| compound | space group | system | method | remark | E_form [eV atom⁻¹] | experiment |
|---|---|---|---|---|---|---|
| Cd3HgSe4 | Pm | - | DFT (r2SCAN) | doubtful: it includes the strain energy of another functional's geometry | -0.61 | - |
| In₂CaLi | F-43m | - | DFT-PBEsol | - | -0.32 | - |
| NbP | Fm-3m | - | SevenNet-l3i5 (machine-learned potential) | - | -0.74 | - |
| CrHf₂N₃ | C2/m | C2/m ordering | DFT (r2SCAN) | doubtful: it includes the strain energy of another functional's geometry | -1.52 | - |
| MoWTa | P3m1 | - | r²SCAN+rVV10 | - | -0.10 | - |
| Cd₃MgS₂Se₂ | P3m1 | - | DFT-PBEsol | - | -0.76 | - |
| SnHfPb₂O₆ | P4/mmm | - | DFT-PBEsol | doubtful: it includes the strain energy of another functional's geometry | -2.07 | - |
| AuLi | P63/mmc | - | DFT (r2SCAN) | - | -0.42 | - |
| NiTi2 | Fm-3m | - | DFT-PBEsol | - | 0.07 | NiTi2 (Fd-3m): formation enthalpy -75.8 kJ/mol (give or take 0.018, by solution calorimetry) |
| BiPb₂SbS₆ | C2/m | - | PET-OMat-S (machine-learned potential) | - | -0.21 | - |
| WHfC₂ | Imma | - | PET-OMAD-S (machine-learned potential) | - | -0.47 | - |
| HfWC | P3m1 | - | PET-OMAD-S (machine-learned potential) | - | -0.46 | - |
| RuBiO₃ | R3m | - | DFT-PBE | doubtful: it includes the strain energy of another functional's geometry | -0.79 | - |
| NbZrO₄ | P4/mmm | - | DFT (r2SCAN) | - | -3.10 | - |
| AlRbSiO₄ | P6₃ | - | DFT (LDA) | doubtful: it includes the strain energy of another functional's geometry | -3.10 | - |
| TiHfPb₂O₆ | P4/mmm | - | DFT-PBEsol | - | -2.44 | - |